| crystal | symmetry | functional | remark | formation energy [eV per atom] | experiment |
|---|---|---|---|---|---|
| YLiAu4 | R3m | SCAN | doubtful: it includes the strain energy of another functional's geometry | -0.74 | - |
| KICl2 (potassium dichloroiodate) | C2/c | r2SCAN+D4 | - | -1.35 | - |
| LaRhP | P-6m2 | TPSS | - | -1.19 | - |
| ScHfZnSn | P4mm | rev-vdW-DF2 | - | -0.31 | - |
| SrMg2Rh | R3m | hybrid DFT (HSE06) | doubtful: it includes the strain energy of another functional's geometry | -0.30 | - |
| LaPdCu2 | R3m | WC | - | -0.32 | - |
| Sc2NbGaC | P4/mmm | DFT (LDA) | - | -0.56 | - |
| BaBiO2I | Cmcm | DFT (r2SCAN) | - | -2.07 | - |
| Au4CaSb2 | R-3m | MS-PBEl | - | -0.35 | - |
| V2CuGa | Pmmm | DFT (r2SCAN) | - | -0.13 | - |
| MgAgTe2 | Amm2 | DFT (PBEsol) | - | -0.37 | - |
| In4SbP3 | P-43m | DFT (PBEsol) | - | -0.13 | - |
| Sc2Se3 (scandium(III) selenide) | R-3c | DFT (r2SCAN) | - | -1.93 | - |
| Na4CsI5 | Immm | DFT (r2SCAN) | - | -1.61 | - |
| LiAg3TiS4 | P-43m | MS-B86bl | - | -0.65 | - |
| AuAlS2 | I-42d | rSCAN | - | -0.74 | - |
| AlGaSe5 | I-4 | AM05 | - | -0.47 | - |
| Ag3AuSe2 | R32 | PET-MAD-S 1.6 (machine-learned potential) | - | -0.10 | Ag3AuSe2 (I4132): formation enthalpy -77.17 kJ/mol (powder, 298.15 K, EMF of solid-state galvanic cells) |
| RbKBaSrCl6 | R3 | MS-PBEl | - | -2.35 | - |
| RhSi2 | Fm-3m | DFT (r2SCAN) | - | -0.50 | - |
| PdGeTe | F-43m | SevenNet-l3i5 (machine-learned potential) | - | -0.24 | - |
| SrCuSn2Si | I4mm | DFT (r2SCAN) | - | -0.29 | - |
| TlHgRhI6 | P312 | r2SCAN-L | - | -0.53 | - |
| AgGaSeTe | I212121 | SevenNet-l3i5 (machine-learned potential) | - | -0.37 | - |